* NiSnF6 (space group #148), at 10 GPa: r²SCAN volume 10.9 Å³ per atom; vs expt.: NiSnF6 (R-3) at ambient pressure: volume = 13.18 Å³/atom (diffraction)
* KSrTlCl6 (space group #149): GGA-PBEsol lowest optical phonon frequency at Γ (imaginary shown as negative) 13.25 cm⁻¹, relative permittivity ε_r (electronic contribution, averaged over directions) 2.849, n_∞ (orientational average) 1.688
* La3AlC (space group Pm-3m): PET-MAD-S 1.6 (machine-learned potential) ΔE_f -0.33 eV per atom
* In4LaY (space group #216): PET-MAD-S 1.6 (machine-learned potential) ΔE_f -0.56 eV per atom